First-principles data

Calculations on CaGa3Al (I4mm) with PBEsol yield a density of states within about 0.4 eV of the Fermi energy of 0.254 states/eV per atom. Calculations on an In_Hg center (site 1 of 3) in Hg5Zn2Te7 (F222) (1 in 10) with PET-OMAD-S (machine-learned potential) yield a substitution energy E_sub of -0.19 eV. With r²SCAN-L, we obtain for an Al_Cu× center (site 1 of 5) in Ca2Cu7Al3 (P2/m) (24-atom cell) a density of states within about 0.4 eV of the Fermi energy of 0.424 states/eV per atom. With vdW-DF-cx, we obtain for a V_H× center in InHS (P-1) (24-atom cell) (remark: doubtful: differences from other cells or methods may come from unequal k-meshes, smearings or other settings) a highest spin magnetic moment among all atomic sites of 0.354 Bohr magnetons. With LDA, we obtain for the (10-11) surface of SrMg2As2 (P-3m1) (6.8 Å film) an ionization potential of 3.90 eV. With PBEsol+DMFT, we obtain for Mg4NbSbAs6 (Cm) a maximum long-time d-shell magnetic moment in the paramagnetic phase of 0.028 Bohr magnetons and a maximum equal-time d-shell moment of 1.687 Bohr magnetons. With r²SCAN+rVV10+SOC, we obtain for a sheet of Hf2SnSe6 (P-31m) (2 layers) a cleavage energy of 0.29 J/m². Calculations on ScTa5Nb10C8 (P3m1) (middle pair) with PBEsol (remark: doubtful) yield a pair association energy (negative favors association) of 0.013 eV. With PBEsol, we obtain for CaZrO3 (R-3) an electron effective mass m* of 1.82 mₑ. With PBEsol, we obtain for ordered In0.1Ga0.1Al0.8As0.8Sb0.2 (C2) a V/N of 24.5 Å³/atom. Calculations on the (110) surface of ScZrRuCo (P4mm) (9.0 Å film) with mBEEF yield a magnetic moment of 0.18 μB/atom. Calculations on a neutral Fe-on-Al antisite in FeAlF6 (P-31c) (48-atom cell) with PBEsol (remark: doubtful: two programs disagree under PBEsol) yield a theoretical largest Eg near the Fermi energy of 0.953 eV and a theoretical HOMO-LUMO gap of 0.953 eV. Calculations on Ru2Co3Ni5 (P3m1) with vdW-DF-C09 yield a density of states within about 0.4 eV of the Fermi energy of 1.295 states/eV per atom, a spin polarization near the Fermi level of -36.94 % and a highest spin magnetic moment among all atomic sites of 1.671 Bohr magnetons. Calculations on a W_Ta× center in TaW4 (I4/m) (25-atom cell) with PBEsol yield a density of states within about 0.4 eV of the Fermi energy of 0.393 states/eV per atom. With r²SCAN, we obtain for a V_Mo× center (8-fold site) in TiMo (Pmmn) (32-atom cell, Ti-rich) a formation enthalpy of 2.47 eV. With r²SCAN+D3(BJ), we obtain for a V_Se× center (6-fold site) in Zr5P2Se4 (C2/m) (33-atom cell, from the pure elements) a formation enthalpy of 4.73 eV. With HISS, we obtain for Y3PtAuAgIn3 (P3) a density of states within about 0.4 eV of the Fermi energy of 0.331 states/eV per atom. With PBEsol, we obtain for ordered In0.5Ga1.5S3 (P1) an electron effective mass m* of 0.22 mₑ. With PBEsol, we obtain for ordered Cd0.8Hg0.2Se0.2Te0.8 (Cm) a polycrystalline shear modulus in the Voigt-Reuss-Hill approximation of 14.34 GPa, an aggregate Young's modulus Y (VRH) of 38.72 GPa, a Hill-averaged Poisson ratio of 0.350, a polycrystalline longitudinal elastic wave velocity vl of 3.155 km/s and a transverse wave speed cT in a polycrystalline solid of 1.514 km/s. With r²SCAN, we obtain for the (10-11) surface of NbCu2 (P6/mmm) (10.5 Å film) an average distance from each atom to its closest neighbor of 2.474 Å, a geometric slab thickness excluding atomic radii of 8.942 Å and a shortest nearest-neighbor distance of 2.458 Å. With r²SCAN, we obtain for a Sb_P× center in BaSb2P (C2/m) (32-atom cell) an average outward relaxation of the first-neighbor shell around the defect of 0.216 Å and a displacement d_max of the most displaced host atom of 0.230 Å. Calculations on a Ta_Ti center in Ruddlesden-Popper strontium orthotitanate (I4/mmm) (1 in 9) with WC (remark: doubtful) yield a total spin moment per cell of 0.103 Bohr magnetons and a highest spin magnetic moment among all atomic sites of 0.011 Bohr magnetons. Calculations on CoCu3Al5 (I-4m2) with EAM (force field) (remark: without LO-TO splitting) yield an ω_max(Γ) of 289 cm^-1. With r²SCAN, we obtain for YScMn2CSi2 (Cm) a density of states within about 0.4 eV of the Fermi energy of 0.508 states/eV per atom, a spin polarization near the Fermi level of -6.45 % and a highest spin magnetic moment among all atomic sites of 1.850 Bohr magnetons. Calculations on SrLa3Pd4As4 (C2/m) with r²SCAN yield a bulk modulus B of 91 GPa. Calculations on the (010) surface of YIrSi (Pnma) (4.2 Å film) with LDA yield a vacuum work function of 2.59 eV. With PBEsol, we obtain for a Li_Cu center in Rh3Cu (I4/mmm) (1 in 8) a density of states within about 0.4 eV of the Fermi energy of 1.151 states/eV per atom. Calculations on MgCdPbHgSe4 (I-4) with HSE06 yield a theoretical VBM–CBM gap of 1.65 eV. Calculations on a Rb_i× center in Rb2ZnGe (Cmcm) (32-atom cell, from the pure elements) with PET-OMat-S (machine-learned potential) yield a formation enthalpy of 1.59 eV. Calculations on α-nickel molybdate (C2/m) with MS1 yield a theoretical largest Eg near the Fermi energy of 2.284 eV and a theoretical HOMO-LUMO gap of 2.284 eV. Experiment gives it a band gap of 2.35 eV (monoclinic alpha-NiMoO4, powder, UV-Vis absorption). Calculations on Cu5Ge (R32) with r²SCAN yield a density of states within about 0.4 eV of the Fermi energy of 0.260 states/eV per atom. With HSE06, we obtain for the (110) surface of TiPt2Al (P4/mmm) (8.0 Å film) (remark: doubtful: it includes the strain energy of another functional's geometry) a γ_surf of 1.83 J/m².